compound, space group, case, observed, theory, atomic volume [Å³ per atom]
cubic beryllium cobalt germanide (BeCo2Ge), No. 225, -, -, MACE-MPA-0 (machine-learned potential), 10.3
hexagonal intermetallic YZn5, No. 191, -, volume = 17.00 Å³/atom (diffraction), rSCAN, 16.4
MoCrSi2, P21, -, -, vdW-DF, 13.9
IrAs, P63/mmc, -, -, MACE-MPA-0 (machine-learned potential), 16.7
pyrochlore lanthanum dititanate, No. 227, "(001) biaxial strain, ε = +2%", unstrained La2Ti2O7 (P21): volume = 12.65 Å³/atom (diffraction), r2SCAN meta-GGA, 13.2
orthorhombic intermetallic La2FeNiGa4, No. 38, "(001) biaxial strain, ε = +3.6%", -, PET-OMat-S (machine-learned potential), 21.3
orthorhombic monostrontium ruthenate, No. 63, -, SrRuO3 (Pnma): volume = 12.08 Å³/atom (diffraction), MACE-MPA-0 (machine-learned potential), 12.5
tetragonal Cd2SSe, No. 115, -, -, PW91, 27.6
tetragonal SrZrO2Se, No. 123, -, -, MACE-MPA-0 (machine-learned potential), 19.5
trigonal WReS3Te, No. 156, -, -, PBE+D3(BJ), 18.6
monoclinic hafnium tungsten oxide (HfWO5), No. 7, -, -, DFT (PBE), 14.2
FeSi-type cobalt monosilicide, -, -, -, GFN1-xTB (tight binding), 11.5